joegoldsteinite (manganese thiochromite) by r2SCAN+rVV10 (remark: not the ground state) => V/N 18.4 Å^3/atom [measured: volume = 18.45 Å³/atom (diffraction)]
10H-silicon carbide (P3m1, No. 156) by PBEsol => V/N 10.3 Å^3/atom [measured: volume = 10.34 Å³/atom (diffraction)]